Calculated properties

crystal  symmetry  system  functional  remark  result  measured
CdInPS  No. 160  Sn dopant on an In site (Sn_In)  a hydrogen-like model (on r²SCAN+rVV10's band mass)  a hydrogen-like estimate  defect's donor level by HSE06, below the conduction-band bottom 0.01 eV; defect's deepest level by HSE06, from the nearer band edge 0.01 eV  -
ScAsTe₃  No. 11  -  r²SCAN+rVV10  -  volume 30 Å³/atom  -
NaCu₃Sb₂  No. 166  -  r²SCAN  -  shear modulus 21 GPa; Young's modulus 56 GPa  -
Ta₃O₆N  No. 8  -  HSE  -  computed band gap 3.2 eV  -
SmZnPO  No. 166  -  derived from HSE06, and from the study of doping limits (r²SCAN+rVV10, against HSE06's band edges)  -  span between the two doping limits 2.21 eV  -
TiSnO₄(110) slab  No. 113  -  RPBE  -  adsorption energy of H2O by RPBE -0.48 eV  -
Cs₁₂Pb₁₁BeBr₂₄Cl₁₂  No. 1  -  r²SCAN  -  net magnetic moment 0.0 μB/atom  -
rhombohedral SmOF  -  W dopant on a Sm site (W_Sm)  the study of a defect in HSE06 (with r²SCAN's lattice and size correction)  4f levels left out  defect's donor level by HSE06, below the conduction-band bottom 1.63 eV; defect's acceptor level by HSE06, above the valence-band top 4.61 eV; defect's deepest level by HSE06, from the nearer band edge 2.85 eV  -
ZnMnF₆  No. 148  -  HSE  the magnetic order is undecided  largest atomic moment 2.51 μB; magnetisation 0.35 T; lead of parallel spins over the best other order 0.0 meV per magnetic atom  saturation moment per atom 0.359 μB (LiSbF6 type, 4.2 K, magnetization vs 1/H)
AgCd₂  No. 225  -  r²SCAN  -  shear modulus 3 GPa; Young's modulus 8 GPa  -
MgPd6In  Fm-3m  neutral Pd vacancy  r²SCAN with the RPA's correction  -  energy of a vacancy of Pd with the RPA's correction 1.48 eV  -
NaMgSb  No. 129  -  the study of doping limits (r²SCAN, against HSE06's band edges)  -  n-type doping limit below the conduction-band bottom -0.11 eV; p-type doping limit above the valence-band top -0.23 eV; lower doping limit -0.23 eV  -
MgHfO₃  No. 161  -  a hybrid's calculation of manganese's light (HSE06 ΔSCF on r²SCAN+U's structure, scaled to measurement)  -  energy of Mn²⁺'s emission 1.75 eV  -
LiTaTeO₆(101) slab  No. 113  -  r²SCAN+rVV10  may be polar  surface energy 1.1 J/m2  -
Ba3MgNb2O9  P-3m1  -  r²SCAN+rVV10  -  net magnetic moment 0.0 μB/atom  -
WIr7  Fm-3m  (111) surface  r²SCAN  -  surface energy 2.6 J/m2  -
BeGeP₂(112) slab  No. 122  -  r²SCAN+rVV10  may be polar  surface energy 1.5 J/m2  -
NbFeP  No. 62  -  r²SCAN  -  net magnetic moment 0.0 μB/atom  -
Ag₂ZnP₂O₇  No. 136  -  r²SCAN  -  net magnetic moment 0.0 μB/atom  -
Y₁₁PdF₃₆  No. 1  -  r²SCAN  -  largest atomic moment 1.77 μB; magnetisation 0.00 T; lead of parallel spins over the best other order -1 meV per magnetic atom  -
Mg₃ZnTe₄  No. 215  Bi dopant on a Te site (Bi_Te)  the study of a defect (r²SCAN+rVV10, against HSE06's band edges)  -  defect's formation energy in mid-gap, under the growth that favours it 1.45 eV  -
Ac₅Ir₂O₁₂(112̄) slab  No. 12  -  r²SCAN  -  surface energy 0.8 J/m2  -
Sr₇W₄O₁₉(100) slab  No. 12  -  r²SCAN+rVV10  -  surface energy 0.9 J/m2  -
Sc₂InS₄  No. 227  -  r²SCAN  -  formation energy -1.7 eV/atom  -
TaW₃BeB₃  No. 25  -  r²SCAN  -  shear modulus 221 GPa; Young's modulus 540 GPa  -
Gd₄O₄(BO₃)Cl  No. 14  -  r²SCAN  -  computed band gap 4.5 eV  -
Sr₂₄Hf₃TcO₃₂  No. 221  -  r²SCAN  -  density 5.21 g/cm³; energy above competing phases 33 meV/atom; cohesive energy 5.73 eV/atom  -
Y₁₂In₁₁AlS₃₆  No. 6  -  HSE06+D3  -  computed band gap with spin-orbit coupling 3.00 eV; density 3.75 g/cm³; energy above competing phases 122 meV/atom  -
monoclinic Ga₂S₃(110) slab  No. 9  -  r²SCAN  may be polar  surface energy 0.6 J/m2  -
MgZrO₃  No. 148  -  HSE  -  computed band gap 6.2 eV  -
Y2Zn5Al3  Ibam  -  r²SCAN  -  formation energy -0.4 eV/atom  -
SrCuTeF  P4/nmm  -  HSE  -  computed least direct gap 2.52 eV  -